crystal  space group  case  functional  remark  result  observed
WMg3N3  Cmcm, No. 63  (001)-oriented surface, 8.9 Å film  r²SCAN  -  E_surf 1.10 J m-2  -
Al2CuAg2  Imm2, No. 44  (010)-oriented surface, 5.6 Å film  HSE  -  electron work function 4.17 eV  -
Zn6Se5Te  P31m, No. 157  (10-10)-oriented surface, 12.1 Å film  PBEsol+D3  -  conduction band minimum below the vacuum level 3.91 eV  -
ZnCdSi2As4  I-4, No. 82  -  r²SCAN  -  volume per atom 22.7 Å^3/atom  -
Ni2Sn3  P63/mmc  (0001) surface, 12.4 Å film  r²SCAN  -  electron work function 4.02 eV  -
W3MoS6Se2  P-6m2  neutral S vacancy (site 3 of 3), 36-atom cell  B1WC  -  computed maximum gap around the Fermi energy 0.409 eV; computed gap between the highest occupied and lowest unoccupied levels 0.313 eV  -
Sn2AgLa8  C2/m, No. 12  (010)-oriented surface, 8.0 Å film  GGA-PBEsol  -  mean density of states in a window of roughly ±0.2 eV centred on E_F 1.346 states/eV per atom  -
PtTa  P4/mmm, No. 123  (110)-oriented surface, 9.9 Å film  r²SCAN  -  nearest-neighbor distance averaged over all atoms 2.767 angstrom; separation of the film's two opposite outermost atomic planes 7.986 angstrom; minimum distance between any two atoms 2.745 angstrom  -
Zn3MgS2Te2  Pm, No. 6  substitutional Se on the S site (Se_S) (next to 1 Mg and 3 Zn), 1 in 8  r²SCAN  -  energy of substitution 0.21 eV  -
Cr3C2  Cmcm, No. 63  -  r²SCAN  -  volume per atom 8.8 Å^3/atom  Cr3C2 (Pnma): volume = 8.98 Å³/atom (diffraction)
Co3Ru2  -  (100) film, about 11 Å thick ({211} on the underlying cubic axes), with Cu for the outermost Ru  GGA-PBEsol  doubtful  magnetization M 0.39 Bohr magnetons per atom  -
pyrite-type PbO2  Pa-3  In substituting for Pb, 1 in 8  r²SCAN+rVV10  -  total magnetic moment per cell 1.031 Bohr magnetons; highest spin magnetic moment among all atomic sites 0.106 Bohr magnetons  -
W2ZrHf3Si6C12  P31m, No. 157  -  PET-OMat-S (machine-learned potential)  -  formation energy per atom 0.01 eV per atom  -
Pt5Co2Mn  Fmm2, No. 42  -  MGGAC  -  mean density of states in a window of roughly ±0.4 eV centred on E_F 0.626 states/eV per atom; near-E_F spin polarization -31.82 %; highest spin magnetic moment among all atomic sites 4.058 Bohr magnetons  -
RbGaCr2O8 (rubidium gallium chromium oxide)  #12  K on the Rb site, 1 in 4  r²SCAN  -  cell length a 8.577 angstrom; lattice parameter b 5.442 angstrom; c-axis lattice parameter 7.952 angstrom; average distance from the dopant site to its 10 nearest neighbors 3.040 angstrom; change in average atomic volume -1.150 %  -
Cu3Pt2  P4_2/m, No. 84  (110)-oriented surface, 8.2 Å film  LDA (VWN)  -  mean density of states in a window of roughly ±0.2 eV centred on E_F 0.642 states/eV per atom  -